MACE-MPA-0 (machine-learned potential) predicts that MgZnO2 (space group P3m1) ((0001) in-plane biaxial strain of -1%) has an energy relative to the unstrained cell of 1.611 meV/atom and a mean in-plane stress, positive in tension of -2.166 GPa.

DFT-LDA gives TaWS3Se (space group P3m1) an energy of formation of -1.02 eV/atom.

Experimentally, Nb3Si (Pm-3m) has a = 4.211 Å (cubic, Cu3Au type). Experimentally, Nb3Si (Ti3P type, P42/n) has a density of 7.53 g/cm³. DFT (PBE) gives L12 Nb3Si a density of 7.587 g/cm³, a mean distance to the nearest neighbour of 2.874 Å, a lattice constant a of 4.065 Å and a mean distance from the Nb site to its 12 nearest neighbours of 2.874 Å.

In experiments on Ni2Si (P63/mmc), the volume is 10.22 Å³/atom (diffraction). SevenNet-0 (machine-learned potential) predicts that hexagonal Ni2Si has a volume of 10.9 Å³/atom.